DFT results

Formula  Space group  Case  measured  Theory  Remark  Result
SnSi2  Fm-3m  -  -  PBE  -  volume 23.5 Å³ per atom
Eu2Mn5Al12  R-3m  -  -  PBE+U  -  volume 16.8 Å³ per atom
WTe2  -  sheet  -  r2SCAN  -  ionization potential 4.86 eV
TiRu3O8  C2/m  -  -  PBE  doubtful: it includes the strain energy of another functional's geometry  formation energy -1.49 eV per atom
Zr2GeSiO8  I-4  +1% biaxial strain in the (100) plane  -  rigid-ion Morse (force field)  -  energy relative to the unstrained cell 2.751 meV/atom; mean in-plane stress, positive in tension 4.192 GPa
ordered Sc0.5In0.5N  P4/mmm  +3.6% uniaxial strain along [110], other dimensions held  -  r2SCAN  without LO-TO splitting  highest zone-center phonon frequency 518 cm⁻¹
Eu2Re15Ge2  R-3m  -  -  PBE+U  -  volume 17.2 Å³ per atom
ordered Ta0.5Nb0.5W  C2/c  -  -  PET-OMAD-S (machine-learned potential)  -  bulk modulus 225 GPa
Ga2Cu  P4/mmm  on the lattice of Al2Cu  -  RPBE  -  density of states within about 0.2 eV of the Fermi level 0.343 states/eV per atom; mean Fermi velocity 10.77 10⁵ m/s
CuAu-I ordered In0.5Ga0.5As  P-4m2  -  -  PBE  without LO-TO splitting  highest zone-center phonon frequency 229 cm⁻¹
MgHfO3  R3m  on the lattice of MgTiO3  -  vdW-DF-cx  -  calculated band gap 1.89 eV
Cu2O  Pn-3m  -  volume = 12.97 Å³/atom (diffraction)  LDA  -  volume 12.2 Å³ per atom
η-AuSn4  Ccce  -  -  PBE  -  longest distance from Sn to its first shell of neighbours 3.103 Å
Sn4SSe3  Pm  -  -  GLLB-SC  -  mean electron effective mass 0.24 electron masses
SnZnTe2  R3m  -  -  optB86b-vdW  -  volume 32.9 Å³ per atom
Pb2ZnS2Se  I-4m2  -  -  PET-OMAD-S (machine-learned potential)  -  formation energy -0.40 eV per atom